Computed values

In₂SeS (space group R3m, #160), free-standing 2D crystal, 1-layer-thick film by PBE+D3(BJ) (remark: doubtful) -> electron affinity χ 4.56 eV
Ga2AsSb (space group P3m1), neutral Ga vacancy (next to 1 As and 3 Sb), 36-atom cell by WC -> theoretical energy separation between the highest filled and lowest empty states 0.000 eV
α-BiLi, (110) facet, 4.7-Å-thick slab by CHGNet 0.3.0 (machine-learned potential) -> specific surface energy 0.08 J/m²
alpha-quartz GeO₂, Bi_Ge, with 16.7% bismuth by WC -> total magnetization of the cell 1 μB, largest local magnetic moment (spin contribution) 0.285 μB
KLi4NbO5 (space group P-1), neutral Li-on-Nb antisite, 44-atom cell, from the pure elements by PBEsol -> formation energy E_f 12.40 eV
TiS₃ (space group P2₁/m, #11), free-standing 2D crystal, 2-layer slab by HSE06 (remark: doubtful: the run may have ended in a false, metastable or unconverged electronic or spin state) -> theoretical E_gap 1.10 eV; vs experimental value: bulk TiS3 (P21/m): band gap 1.3 eV
Ga₂In₄TeSe₅ (space group Cm, #8), free-standing 2D crystal, 1-layer-thick film by optB88-vdW -> enthalpy of formation -0.45 eV/atom
TaAs (space group I4₁md, #109), (100) facet, 6.9-Å-thick slab by PBE -> ⟨dNN⟩ 2.576 angstrom, height difference between the highest and lowest nuclei in the film 5.652 angstrom, shortest interatomic distance d_min 2.473 angstrom
SbGaSe2Te (space group Cm), sheet, 1 layer by r2SCAN+D3(BJ) (remark: doubtful) -> work function φ 5.11 eV
RuSeTe (space group Pmn2₁, #31) by RPBE (remark: doubtful: it includes the strain energy of another functional's geometry) -> enthalpy of formation -0.21 eV/atom
GeBiSbTe₄ (space group R3m, #160), free-standing 2D crystal, 1-layer-thick film by LDA -> enthalpy of formation -0.08 eV/atom
Cd₄La (space group Fmmm, #69) by PBEsol -> volume 24.7 Å3/atom
Al₄PAs₂Sb (space group Pmm2, #25), Se_P, sublattice concentration 1/4 by rSCAN (remark: doubtful) -> total magnetization of the cell 0.259 μB, largest local magnetic moment (spin contribution) 0.006 μB
Cd₂Zn₂Se₂STe (space group Pmm2, #25) by Stillinger-Weber (force field) -> transverse sound velocity vt of the polycrystalline aggregate 2.412 km s⁻¹, Debye temperature from elastic constants 271.1 K
SnPbSeTe (space group P4/nmm), (100) surface, 6.6 Å film by HSE06 -> electron affinity χ 3.80 eV
HfTa2NbC4 (space group Cmmm) by r2SCAN+rVV10 -> density of states N(E) averaged over approximately EF ± 0.4 eV 0.292 states/eV per atom
GaMo₂C MAX phase, neutral V_Mo, 32-atom cell, μi = μi(pure element) by PBEsol -> formation energy E_f 1.44 eV
Ni₄WTi (space group C2/m, #12), (100) facet, 3.9-Å-thick slab by PET-OMat-S (machine-learned potential) -> specific surface energy 2.46 J/m²
MgNaBO₃ (space group C2/c, #15), neutral V_B, simulation box of 36 atoms by PBEsol -> total magnetization of the cell 3 μB, largest local magnetic moment (spin contribution) 0.814 μB
Zn₂SSe (space group P3m1, #156), (112̄0) facet, 9.9-Å-thick slab by PBE -> theoretical smallest valence-to-conduction band gap at the same k-point 2.134 eV
α-cristobalite SiO₂, (001) facet, 5.3-Å-thick slab by PBEsol -> electron affinity χ 4.45 eV; vs experimental value: SiO2 (amorphous): electron affinity 0.9 eV (298 K)
WMnO₄ (space group P2/c, #13), (001) facet, 10.0-Å-thick slab by PBEsol -> ionization potential (IP) 5.33 eV
CuAl2-type CrSb₂, (101) facet, 8.6-Å-thick slab by r2SCAN (remark: doubtful) -> work function φ 4.43 eV
Sb₂Se₃ (space group Pnma, #62), free-standing 2D crystal, 2-layer slab by HSE06@PBE -> ionization potential (IP) 5.23 eV; vs experimental value: Sb2Se3 (orthorhombic, Pbnm setting, Pnma): ionisation energy 5.13 eV ((100) face, XPS valence band edge and secondary electron cut-off)